lutetium aluminum nitride Lu3AlN (Pm-3m) | PBEsol | DOS within ~0.2 eV of EF 0.365 states/eV per atom | shear modulus (VRH average) 80.92 GPa | E_Hill 193.5 GPa | C11 228.5 GPa | C12 44.70 GPa | C44 74.33 GPa
HfNbSe2Te2 (P-3m1), on the lattice of HfTiSe2Te2 | HSE06+D3(BJ) | calculated bandgap energy 0.0 eV
Ba2AlO3Br (P4/nmm) | PBEsol | C13 17.55 GPa | C33 23.34 GPa | C44 18.85 GPa | Poisson's ratio (Hill) 0.200 | vL (polycrystal) 3.610 km/s | isotropic aggregate VS 2.210 km/s
hafnium tin telluride HfSn2Te6 (P-3m1) | rVV10 (remark: without LO-TO splitting) | highest-frequency Γ mode without LO–TO splitting 159 1/cm
LiSiNO (R3m) | SevenNet-l3i5 (machine-learned potential) | C44 38.63 GPa | Poisson's ratio (Hill) 0.254 | vL (polycrystal) 8.841 km/s | isotropic aggregate VS 5.076 km/s | elastic Debye temperature θD 787.0 K
cadmium(II) selenide (Fm-3m) | PBEsol | volume per atom 22 Å3/atom; vs experimental value: CdSe (P63mc): volume = 28.05 Å³/atom (diffraction)
BiAsSe (C2/m), under an applied pressure of 1 GPa | rVV10 (remark: without LO-TO splitting) | highest-frequency Γ mode without LO–TO splitting 205 1/cm
Pb4ZnCuO6 (C2/m) | PBEsol | DOS within ~0.4 eV of EF 0.147 states/eV per atom | spin polarisation near the Fermi level 8.53 % | maximum local spin moment 0.439 μ_B
BiP3S2Te4 (R3m) | HSE06+D3(BJ) | enthalpy of formation 0.1 eV per atom
intermetallic Mg3La2 (C2/m) | r2SCAN (remark: doubtful: the cells may differ in a second way, such as a distortion that only some of them made, so their differences needn't come from the stated change) | DOS within ~0.4 eV of EF 0.849 states/eV per atom
intermetallic IrIn6 (P4/mmm), +3% equibiaxial strain in (110) | PBEsol | DOS within ~0.2 eV of EF 0.469 states/eV per atom | average in-plane stress (tensile positive) 1.957 GPa
LaCu2Zn3 (P6/mmm) | r2SCAN | volumetric mass density 7.598 g/cm^3 | mean nearest-neighbour (NN) spacing 2.670 Å | cell parameter a 5.262 Å | c-axis length 4.212 Å | mean distance d_avg of the 6 nearest atoms from the Cu site 2.597 Å